Simulation summary

ordered BeSe₀.₄Te₀.₆ [I-4m2, no. 119] by HSE06 → calculated band gap Eg 2.6 eV
Na₆OTe₂ [P-3m1, no. 164] by PBEsol → enthalpy of formation -1.0 eV atom⁻¹
RuCoNi2Si8 [P4/mmm] by LDA → calculated band gap Eg 0.0 eV
Ti₂MoC₂Si [P-6m2, no. 187] by r2SCAN → density of states N(E) averaged over approximately EF ± 0.4 eV 0.407 states/eV per atom
BaSrZnAs₂ [Cmc2₁, no. 36] by PBEsol+D3(BJ) (remark: doubtful: it includes the strain energy of another functional's geometry) → enthalpy of formation -1.0 eV atom⁻¹
B8 BaO, ε_[1-100] = +2.4%, uniaxial by r2SCAN → ε(0) 24 [observed: unstrained BaO (Fm-3m): static permittivity = 34 (dielectric measurement up to radio frequencies)]
Sr2AlAsO6 [Fm-3m] by RPA@r2SCAN → enthalpy of formation -2.8 eV atom⁻¹
AuZn [Pnma] by LDA (remark: doubtful: it includes the strain energy of another functional's geometry) → enthalpy of formation -0.2 eV atom⁻¹ [observed: AuZn (Pm-3m): formation enthalpy = -46.1 kJ/mol, or -0.239 eV/atom (298 K)]
Fr₂KBiH₂F₄ [I4/mmm, no. 139] by PET-MAD-S 1.6 (machine-learned potential) → compression modulus 26 GPa
ordered Hf₀.₅Zr₀.₅SiAs [P4mm, no. 99] by vdW-DF-cx (remark: doubtful) → density of states N(E) averaged over approximately EF ± 0.2 eV 0.326 states/eV per atom
Ga₃SbS₃ [Cm, no. 8] by LDA → enthalpy of formation -0.6 eV atom⁻¹
Ba₂SrO₃ [P-3m1, no. 164] by r2SCAN → compression modulus 81 GPa
W3Ru [Pm-3m] by r2SCAN → crystallographic density Dx 17.55 g/cm^3, nearest-neighbor distance averaged over all atoms 2.795 Å, cell parameter a 3.953 Å, mean distance d_avg of the 12 nearest atoms from the Ru site 2.795 Å
Ta10PdPt [C2/m] by HSE06 → V/N 17 Å^3/atom
ordered SnS₀.₄Te₀.₆ [Cm, no. 8] by vdW-DF2 (remark: doubtful: it relaxed to a cell whose proportions differ from the given one's by over 8%) → frequency of the lowest Γ-point optical mode (negative values denote imaginary frequencies) 28.29 cm⁻¹
LuScSe₂ [R3m, no. 160] by HISS → calculated band gap Eg 0.0 eV
Pt9MgAl2 [P-3m1] by PBEsol → density of states N(E) averaged over approximately EF ± 0.4 eV 0.629 states/eV per atom, G_VRH 98.33 GPa, E_VRH 259.4 GPa, elastic stiffness coefficient c11 386.1 GPa, elastic stiffness coefficient c12 172.2 GPa, elastic stiffness coefficient c13 156.5 GPa
Pd5AgTe [P4/mmm] by HSE06 → frequency of the lowest Γ-point optical mode (negative values denote imaginary frequencies) 89.00 cm⁻¹
LuMgNO [P4/mmm, no. 123] by PBEsol (remark: without LO-TO splitting) → top zone-centre optical mode 519 cm⁻¹
ordered ZnSe₀.₅S₀.₂₅Te₀.₂₅ [Pm, no. 6] by r2SCAN+rVV10 → mean Se–neighbor distance (4 nearest neighbors) 2.509 Å, mean S–neighbor distance (4 nearest neighbors) 2.410 Å
Hf₂MoN₃ [Immm, no. 71] by r2SCAN → crystallographic density Dx 12.28 g/cm^3, nearest-neighbor distance averaged over all atoms 2.208 Å, cell parameter a 3.137 Å, cell length b 4.465 Å, c 9.556 Å, mean distance d_avg of the 6 nearest atoms from the Mo site 2.272 Å
Al₃Rh₃Ni₂PdZn₃ [Imm2, no. 44] by r2SCAN → density of states N(E) averaged over approximately EF ± 0.4 eV 0.335 states/eV per atom, ω_max(Γ) of the simulation cell 321.1 cm⁻¹
Sc₂Se₃ [Immm, no. 71] by r2SCAN → enthalpy of formation -2.0 eV atom⁻¹
ordered Na₀.₅Li₀.₅TaS₂ [P-3m1, no. 164], -1.5% biaxial (0001) strain at constant perpendicular cell length by PBEsol (remark: without LO-TO splitting) → top zone-centre optical mode 453 cm⁻¹
La₂PtCuC [P4/mmm, no. 123] by PBEsol → elastic stiffness coefficient c33 322.5 GPa, elastic stiffness coefficient c44 21.49 GPa, direction-averaged ωp 4.526 eV, basal-plane Drude plasma energy ħω_p 3.914 eV, intraband plasma energy for polarisation parallel to the c axis 5.551 eV, direction-averaged ρλ 11.07 10⁻¹⁶ Ω m²
Ta₃Al₂Si₄ [C2, no. 5] by PBEsol → bulk resistivity at room temperature 13 micro-ohm cm
AgCoP [F-43m, no. 216] by HSE06 (remark: without LO-TO splitting) → top zone-centre optical mode 237 cm⁻¹
gray As [R-3m, no. 166], ε_[11-20] = -2%, uniaxial by LDA → V/N 20 Å^3/atom [observed: unstrained As (R-3m): volume = 21.53 Å³/atom (diffraction)]
NaBaLaBr₆ [P3, no. 143] by r2SCAN → calculated band gap Eg 3.5 eV
La₄P₃Se [I4/mmm, no. 139] by HSE12s → density of states N(E) averaged over approximately EF ± 0.2 eV 0.217 states/eV per atom
Be₄CdTe₅ [I-4m2, no. 119], ε_[001] = -1.6%, uniaxial by PBEsol → frequency of the lowest Γ-point optical mode (negative values denote imaginary frequencies) 39.51 cm⁻¹
YCo₄Ga [F-43m, no. 216] by mBEEF → V/N 14 Å^3/atom